First-principles data

revPBE+D3 predicts that zirconium(IV) chloride in P2/c has a unit-cell parameter a of 6.281 Å, a b lattice parameter of 7.368 Å, a lattice constant c of 6.189 Å and a ∠(a, c) of 108.68 degrees. In experiments on it, a = 6.361, b = 7.407, c = 6.256 Å (X-ray diffraction, on the paper's own axes).

r²SCAN+rVV10 gives Ag2Y in I4/mmm a formation energy of -0.3 eV per atom. Experiment gives it a formation enthalpy of -79.8 kJ/mol, or -0.2757 eV/atom (high-temperature direct synthesis calorimetry).

RPBE gives zinc hexathiohypodiphosphate in C2/m a mean atomic volume of 27 Å³/atom.

RPBE gives V2Ta Laves phase in Fd-3m a formation energy of -0.1 eV per atom.

optB88-vdW gives D022 vanadium trialuminide in I4/mmm a formation energy of -0.3 eV per atom. Experiment gives it a formation enthalpy of -111 kJ/mol, or -0.288 eV per atom (at 298 K, by calorimetry).

G0W0@PBE gives rocksalt barium sulphide (structure from r2SCAN with the rVV10 vdW correction) a computed band gap of 3.7 eV. In experiments on it, the band gap is 4.0 eV.

r²SCANh predicts that TmAu3 in Pmmn has a unit-cell parameter a of 4.947 Å, a b lattice parameter of 6.129 Å and a lattice constant c of 5.040 Å. When it is measured, a = 5.068, b = 6.03, c = 4.93 Å (diffraction, on the paper's own axes).

BEEF-vdW gives KSb in P21/c a unit-cell parameter a of 7.366 Å, a b lattice parameter of 7.123 Å, a lattice constant c of 13.719 Å and a ∠(a, c) of 115.25 degrees. In the lab, KSb (P21/c) shows a = 7.156, b = 6.917, c = 13.355 Å (diffraction, on the paper's own axes).

PBE+D3 predicts that hcp erbium metal has an elastic constant C33 of 94.3 GPa, an elastic constant C44 of 30.2 GPa and an elastic constant C66 of 30.9 GPa. Experimentally, Er (P63/mmc) has a C33 of 85.5 GPa (hcp, single crystal, 298 K, adiabatic) and a C44 of 27.53 GPa (hcp, 300 K).

HSEsol predicts that BaSn5 in P6/mmm has a mean atomic volume of 29 Å³/atom.

BLYP predicts that yttrium vanadate in I41/amd (remark: the highest of several in any direction) has a LO phonon frequency at Γ of 908 cm-1.

vdW-DF2 gives TaCl5 in C2/m a unit-cell parameter a of 18.698 Å, a b lattice parameter of 18.294 Å, a lattice constant c of 5.968 Å and a ∠(a, c) of 90.55 degrees.

BLYP predicts that bcc vanadium metal has a mean atomic volume of 14 Å³/atom. As measured, it has a volume of 13.88 Å³/atom (diffraction).

rVV10 predicts that CeCoIn5 in P4/mmm has a formation energy of -0.2 eV per atom.

G0W0@r²SCAN predicts that PdK2Se10 in Pbam (structure from r2SCAN with the rVV10 vdW correction) has a computed band gap of 1.8 eV.

BLYP predicts that cubic perovskite potassium trifluorozincate has a formation energy of -2.6 eV per atom.

HSE06 hybrid DFT predicts that RbBiGeS4 in P21/c has a computed minimum direct energy gap of 3.04 eV.

r²SCAN0 predicts that K2FeGe3Se8 in P21 (on the r2SCAN+rVV10 structure) has a computed minimum direct energy gap of 3.16 eV. Experimentally, K2FeGe3Se8 (P21) has a band gap of 1.95 eV (monoclinic).

RPBE predicts that CsCl-type thallous bromide in Pm-3m (remark: negative for an imaginary frequency, so the structure is unstable in this method) has a ν_TO(Γ) of -29.6 cm-1. In experiments on TlBr (Pm-3m), the zone-centre TO phonon is 43 cm⁻¹ (infrared reflectivity oscillator fit).

HSE06+D3 gives Ti5Sr2Ba3O15 in C2/m (remark: of the electrons alone, at long wavelengths) a refractive index of 2.30 and a double refraction of 0.00300. As measured, Ba0.6Sr0.4TiO3 (alloy, Pm-3m) has a refractive index of 2.25 (film, at 800 nm, Mn-doped).

vdW-DF3-opt2 gives L21 SnVFe2 a formation energy of -0.1 eV per atom.

DFT-LDA gives malayaite (SnCaSiO5) a formation energy of -2.9 eV per atom.

r2SCAN meta-GGA gives B2 AgSc in Pm-3m a mean atomic volume of 20 Å³/atom. When AgSc (Pm-3m) is measured, the volume is 19.86 Å³/atom (diffraction).

vdW-DF2 predicts that α-aluminium oxide in R-3c has a mean atomic volume of 9 Å³/atom. When it is measured, the volume is 8.47 Å³/atom (diffraction).